- AgAlSeS in No. 24: r2SCAN directionally averaged hole effective mass (harmonic mean) 1.043 m₀
- θ-tantalum nitride in No. 187, +2.4% strain along the [1-100] axis, no transverse cell relaxation: PBEsol mean NN distance 2.226 Å, shortest bond length from Ta to its first coordination sphere 2.226 Å, maximum first-shell Ta–neighbour separation r_max 2.247 Å
- ordered Sn0.25Ge0.5Si0.25O2 in No. 47, -0.75% (001) biaxial strain: rigid-ion Morse (force field) average volume per atom 9.7 Å³/atom
- hcp copper, +1.2% (11-20) biaxial strain: GFN1-xTB (tight binding) (remark: without LO-TO splitting) maximum zone-center phonon frequency (no LO-TO splitting) 141 cm-1
- A-type yttrium oxide in No. 164: GW (G0W0 from PBE) calculated smallest valence-to-conduction band gap at the same k-point 5.714 eV; vs observed: Y2O3 (Ia-3): band gap 5.6 eV (approximate)
- wurtzite zinc selenide in No. 186, (0001) biaxial strain, ε∥ = +3%, ε⊥ = 0: PET-MAD-S 1.6 (machine-learned potential) energy difference ΔE with respect to the unstrained lattice 17.23 meV/atom, direction-averaged in-plane stress σip (positive for tension) 3.798 GPa
- Sr4Mg3FeF16 in No. 8: PBE+U formation enthalpy -3.87 eV atom⁻¹
- FeCoB2 in No. 11, -3% (100) biaxial strain: PBEsol average volume per atom 7.4 Å³/atom
- AgCoO2 in R-3m: PBE (remark: without LO-TO splitting) maximum zone-center phonon frequency (no LO-TO splitting) 614 cm-1
- MgCu2SnS4 in I-4, +1.5% uniaxial strain along [001], other dimensions held: PBE+D3(BJ) directionally averaged hole effective mass (harmonic mean) 0.330 m₀
- indium arsenide in No. 186, using the InSb cell parameters: mBJ calculated energy band gap 0.00 eV; vs observed: unstrained InAs (F-43m): band gap 0.36 eV
- Fe3Pt2Pd3Ag4 in No. 10: r2SCAN (remark: not the ground state) N(E) within ~0.4 eV of EF 0.587 states/eV per atom, spin polarisation of the electronic states near the Fermi level -57.35 %, maximum site-projected spin moment 3.417 μB
- Ca2CoSi2O7 in P-421m: r2SCAN maximum site-projected spin moment 2.650 μB; vs observed: ordered moment 3.1 μB (melilite (averaged tetragonal structure), single crystal, for Co, 2 K, single-crystal neutron diffraction)
- ordered AlP0.5As0.5 in No. 115: PBEsol formation enthalpy -0.50 eV atom⁻¹
- ZrMoCN in No. 156, +1.12% [11-20]/[1-100] shear strain: vdW-DF-cx calculated energy band gap 0.00 eV
- ordered Hf0.5Zr0.5O2 in No. 115, +3% (100) biaxial strain: LAK energy difference ΔE with respect to the unstrained lattice 13.35 meV/atom, direction-averaged in-plane stress σip (positive for tension) 6.072 GPa